First-principles data

Compound  Space group  Case  Theory  Remark  Result  expt.
BaBi3  Pm-3m  (311) facet, 6.1 Å slab  DFT (r2SCAN)  -  surface energy 0.34 J/m2  -
Y5Si3  P6_3/mcm  -  BLYP  -  density of states within about 0.4 eV of the Fermi level 0.668 states/eV per atom  -
Cu2CdSiS2Se2  Fmm2  (110) facet, 11.1 Å slab  HISS  -  calculated smallest direct gap 1.989 eV  -
LiFePb2O6  -  (010)-cut slab, slab thickness of about 8 Å, indexed in the ordered cell, Pb atoms nearest the surface replaced with Sn  hybrid DFT (HSE06)  -  ionization energy 5.83 eV  -
delafossite ScCuO2  R-3m  Se substituting for Cu, 1 in 7  hybrid DFT (HSE06)  -  calculated widest gap near the Fermi level 2.517 eV; calculated gap between filled and empty levels 0.000 eV; net spin moment of the cell 1 μB; largest spin moment on one atom 0.299 μB  undoped ScCuO2 (3-layer polytype, R-3m): optical gap 3.88 eV (powder, UV-vis absorption spectra)
Na2HgF4  C2/m  (001) surface, 10.2 Å film  vdW-DF3-opt2  doubtful: it includes the strain energy of another functional's geometry  surface energy 0.32 J/m2  -
CrWN2  R3m  (11-20) facet, 8.5 Å slab  hybrid DFT (HSE06)  not the ground state  largest spin moment on one atom 3.337 μB  -
HfPdIn2  P4/mmm  gallium-for-indium substitution, 1 of 16 replaced  DFT (r2SCAN)  -  substitution energy -0.05 eV  -
TaNbAgS4  P3m1  2D sheet, 2 ML  rVV10  -  density of states within about 0.2 eV of the Fermi level 0.441 states/eV per atom  -
SnHg3Se4  I-42m  -  DFT (r2SCAN)  -  energy of formation -0.20 eV/atom  -
MoRh  P4/mmm  (110) facet, 11.5 Å slab  DFT (LDA)  -  work function 4.79 eV  -
KInH  R-3m  (11-20) facet, 10.2 Å slab  PET-MAD-S 1.6 (machine-learned potential)  -  surface energy 0.43 J/m2  -
Rb2LiIrH6  P-3m1  (11-20) facet, 8.9 Å slab  DFT (LDA)  doubtful: it includes the strain energy of another functional's geometry  surface energy 0.41 J/m2  -
1T-silicon ditelluride  -  -  HSE06+D3(BJ)  -  density of states within about 0.4 eV of the Fermi level 0.290 states/eV per atom  -
Hf12Al3Sn  P4/mmm  neutral missing hafnium atom (site 4 of 5), 32-atom cell, μi = μi(pure element)  DFT-PBEsol  -  defect formation energy 2.44 eV  -
InB3N4  P3m1  (11-20) surface, 5.5 Å film  r²SCAN+SOC  doubtful: the cells may differ in a second way, such as a distortion that only some of them made, so their differences needn't come from the stated change  calculated smallest direct gap 1.247 eV  -